Compound & Space group & Case & expt. & Method & Remark & Result \\
\hline
BaMgGe & #62 & - & - & DFT-PBEsol & - & lowest ω_opt(Γ) (< 0 if imaginary) 54.39 cm-1 \\
ScNiZn4 & P-6m2 & - & - & MACE-MPA-0 (machine-learned potential) & - & elastic constant C44 57.74 GPa; Poisson's ratio (Hill) 0.258; longitudinal sound velocity vl (polycrystalline) 5.212 km/s; transverse acoustic velocity vT in polycrystalline form 2.975 km/s; θD from the mean sound velocity 398.3 K \\
A15 V3Sn & - & under biaxial strain of +1% in the (001) plane & unstrained V3Sn (Pm-3n): volume 15.39 Å³/atom (diffraction) & DFT-HSE06 & - & average volume per atom 15.0 Å^3/atom \\
AuIn2 & Fm-3m & +0.8% uniaxial strain along [111] & - & PBEsol+SOC & without LO-TO splitting & highest-frequency Γ mode without LO–TO splitting 123 cm-1 \\
Zn3InGaSe6 & #160 & - & - & MACE-MPA-0 (machine-learned potential) & - & average volume per atom 25.6 Å^3/atom \\
GaAl2N3 & #164 & shear strain of +2.4% between the [0001] and [1-100] directions & - & DFT-r2SCAN & - & lowest ω_opt(Γ) (< 0 if imaginary) 150.5 cm-1; mean κ_lat (T = 300 K) 21.42 W/m·K; lattice thermal conductivity perpendicular to the c axis at room temperature 22.99 W/m·K; phonon thermal conductivity along the c-axis at room temperature 18.28 W/m·K; average lattice thermal conductivity of the isotopically pure crystal at room temperature 21.56 W/m·K \\
NbRhAl2 & #123 & - & - & PET-OMAD-S (machine-learned potential) & - & bulk elastic modulus 163 GPa \\
Pt4Sn3SiS4 & #1 & - & - & PET-MAD-S 1.6 (machine-learned potential) & - & bulk elastic modulus 120 GPa \\
Ta5Ru & Cmmm & - & - & DFT (LDA) & doubtful: it includes the strain energy of another functional's geometry & heat of formation -0.15 eV per atom \\
NbMoSi4 & #12 & - & - & AM05 & - & density of electronic states g(E) within roughly 0.2 eV on either side of the Fermi level 0.285 states/eV per atom \\
Sc6Pd4AlIn & #139 & - & - & DFT-PBEsol & - & density of electronic states g(E) within roughly 0.4 eV on either side of the Fermi level 0.714 states/eV per atom \\
Hf2AuC & R3m & - & - & r²SCAN+SOC & - & average volume per atom 16.3 Å^3/atom \\
CsHO & #36 & under biaxial strain of -1.5% in the (001) plane & - & MACE-MPA-0 (machine-learned potential) & - & average volume per atom 20.0 Å^3/atom \\
ordered In0.8Al0.2Sb & #119 & - & - & DFT-PBEsol & - & heat of formation -0.07 eV per atom \\
4H-Ge & P63/mmc & +1.2% biaxial strain in the (11-20) plane & - & PET-MAD-S 1.6 (machine-learned potential) & - & lowest ω_opt(Γ) (< 0 if imaginary) 47.47 cm-1 \\
Cd2Zn4Se4STe & #1 & - & - & DFT-r2SCAN & - & reciprocal of the direction-averaged inverse hole effective mass 0.317 m₀ \\
ordered Al0.5In0.5O & #107 & -1% [110] uniaxial strain & - & DFT-HSE06 & - & computed smallest direct gap 3.617 eV \\
ScIrSi3 & #107 & lattice parameters set to YIrSi3 values & - & PET-OMat-S (machine-learned potential) & - & lowest ω_opt(Γ) (< 0 if imaginary) 77.52 cm-1 \\
SrLaAg2Sn2 & #164 & - & - & DFT-HSE06 & - & density of electronic states g(E) within roughly 0.2 eV on either side of the Fermi level 0.411 states/eV per atom; G_VRH 28.18 GPa; polycrystalline Young's modulus (Hill) 70.44 GPa; elastic constant C11 110.3 GPa; elastic constant C12 25.18 GPa; elastic constant C13 33.26 GPa \\
B2NP & #115 & external pressure of 2 GPa & - & PET-OMAD-S (machine-learned potential) & - & average volume per atom 8.5 Å^3/atom \\
Mg2HgZnTe4 & #25 & - & - & DFT-HSE06 & without LO-TO splitting & highest-frequency Γ mode without LO–TO splitting 262 cm-1 \\
Na2TlNbO4 & #121 & - & - & MACE-MPA-0 (machine-learned potential) & doubtful: it relaxed to a cell whose proportions differ from the given one's by over 8% & elastic constant C44 6.64 GPa; Poisson's ratio (Hill) 0.394; longitudinal sound velocity vl (polycrystalline) 2.718 km/s; transverse acoustic velocity vT in polycrystalline form 1.137 km/s; θD from the mean sound velocity 146.1 K \\
V6PtGa & #200 & - & - & DFT-HSE06 & - & average volume per atom 13.4 Å^3/atom \\
β-TaNO & #14 & under biaxial strain of +2% in the (001) plane & unstrained TaNO (P21/c): smallest direct gap 2.67 eV (powder, optical) & DD-r²SCANH & - & computed smallest direct gap 3.339 eV \\
A15 Mo3Ir & - & +2% [111] uniaxial strain & - & DFT-HSE06 & - & density of electronic states g(E) within roughly 0.2 eV on either side of the Fermi level 0.840 states/eV per atom; energy relative to the unstrained structure 4.620 meV atom⁻¹; uniaxial stress (tension positive) 4.691 GPa \\
InGa2P3 & Cmc21 & - & - & DFT-PBEsol & - & lowest ω_opt(Γ) (< 0 if imaginary) 51.21 cm-1 \\
Fe2Co & #139 & external pressure of 8 GPa & - & AM05 & - & average volume per atom 10.6 Å^3/atom \\
lead antimonate & #12 & - & - & DFT-r2SCAN & doubtful & electron effective mass m* 0.54 m₀ \\
ordered GaBr0.5Cl0.5 & #38 & - & - & PBEsol0 & doubtful: it includes the strain energy of another functional's geometry & enthalpy of mixing ΔH_mix from the Cmcm end members GaCl and GaBr 1.148 meV atom⁻¹ \\
Ti3Zn2In & #65 & - & - & WC & - & computed band gap 0.00 eV \\
Re3Se4Te2 & #164 & - & - & r²SCAN+rVV10 & without LO-TO splitting & highest-frequency Γ mode without LO–TO splitting 244 cm-1 \\
CaLaAuGa & #216 & - & - & DFT-PBEsol & without LO-TO splitting & highest-frequency Γ mode without LO–TO splitting 173 cm-1 \\